Calculated properties

crystal; symmetry; system; theory; remark; result; experimental value
Pb5Pt3Na2; Cmc2_1; -; linear response in r²SCAN; -; electron-phonon coupling λ 0.74; -
Al2Fe2SiB6; Cmmm; (041) surface plane; DFT-PBEsol; -; work function 4.9 eV; -
BiPb2Tl4; Immm; -; DFT-r2SCAN; -; formation energy 0.0 eV per atom; -
ZrTeSe2; Pm; -; r²SCAN+rVV10; -; bulk modulus 37 GPa; -
BiInO3; Pna21; (110) surface; DFT-r2SCAN; -; ionization energy 5.6 eV; -
InAuNb9; I4mm; spin-orbit: if heavy; Eliashberg theory (on r²SCAN's linear response, with PBEsol's spin-orbit correction); -; "coherence length without defects 42 nm; spread of the superconducting gap over the Fermi surface in r2SCAN, with any correction for spin-orbit coupling 39 %; product of λ and the phonons' mean square energy in r2SCAN, with any correction for spin-orbit coupling 234 meV²"; -
Mg3As2I12; P-3; -; DFT-HSE06; -; calculated band gap 3.2 eV; -
Mo2Ti; P-3m1; (10-12) surface plane; DFT-r2SCAN; -; surface energy 2.9 J/m²; -
Cu2Au; Cmmm; (131) surface; DFT-r2SCAN; -; surface energy 1.2 J/m²; -
NbZr5N5H2; R3m; -; DFT-r2SCAN; -; bulk modulus 240 GPa; -
Co2MnTa; Fm-3m; double counting: fixed, bands: r2scan, kelvin: 600; r²SCAN+DMFT at 600 K with a fixed double counting; -; "resistivity's change with a tenth of the assumed scattering rate 25 %; paramagnet's power factor at 600 K by DMFT 5.5 μW/(cm K²); paramagnet's electronic thermal conductivity at 600 K by DMFT 15.2 W/(m K)"; -
GaSn2Ge2; I-4; start: PBEsol; G₀W₀@PBEsol; -; "lifetime of electrons at 2 eV by G0W0 from PBEsol 19.5 fs; inelastic mean free path of electrons at 2 eV by G0W0 from PBEsol 12.0 nm; lifetime of holes at 2 eV by G0W0 from PBEsol 3.3 fs; inelastic mean free path of holes at 2 eV by G0W0 from PBEsol 1.7 nm; inelastic mean free path of electrons at 5 eV by G0W0 from PBEsol 1.7 nm"; -
VWO4; P-421m; -; r²SCAN+U; -; "density 7.56 g/cm³; energy above competing phases 8 meV/atom"; -
Al3BC; P63cm; -; DFT-HSE06; -; calculated band gap 1.0 eV; -
chalcopyrite ZnGeAs2; I-42d; -; DFT-HSE06; -; calculated least direct gap 1.02 eV; band gap 1.15 eV
MoO2F2; Cmcm; -; DFT-r2SCAN; -; "highest vibration at Γ, without the longitudinal shift 907 cm⁻¹; strongest Raman line between 700 and 1400 cm⁻¹ 903 cm⁻¹; scattering efficiency of the strongest Raman line between 700 and 1400 cm⁻¹ 1634.8 10⁻⁹ per cm and steradian; share of the strongest Raman line between 700 and 1400 cm⁻¹ in the spectrum's area 55 %; scattering efficiency of all the Raman lines between 700 and 1400 cm⁻¹, longitudinal ones aside 2518.6 10⁻⁹ per cm and steradian"; -
Na4CaFe3P4O16; P2/m; -; r²SCAN+U; -; formation energy -2.5 eV per atom; -
Tc8Zr2MgSc; P3m1; -; DFT-r2SCAN; -; "shear modulus 40 GPa; Young's modulus 113 GPa"; -
Al2MgGeN4; Cmc2_1; -; DFT-r2SCAN; -; formation energy -1.2 eV per atom; -
AlCdGe3Si3AsS; R3m; (10-14) surface plane; DFT-r2SCAN; may be polar; surface energy 1.1 J/m²; -
Al20Si4P15; Pmma; wavelength: 555, thickness: 200; PBEsol, for the best-conducting or the mean polarisation; above a zero of ε1 at 1.09 eV that is too damped to count; energy of the lowest plasmon for the best-conducting or the mean polarisation 16.36 eV; -
NbAlBa2O6; Fm-3m; -; DFT-HSE06; -; "calculated least direct gap 4.60 eV; calculated band gap with spin-orbit coupling 4.57 eV; density 6.48 g/cm³; energy above competing phases 29 meV/atom"; -
TaAlBa2O6; Fm-3m; (100) surface plane; DFT-r2SCAN; -; surface energy 1.3 J/m²; -
In2Mg2S5; P-3m1; -; r²SCAN+rVV10; -; lattice thermal conductivity in its best direction at 300 K by the Boltzmann equation in r2SCAN 7.93 W/(m K); -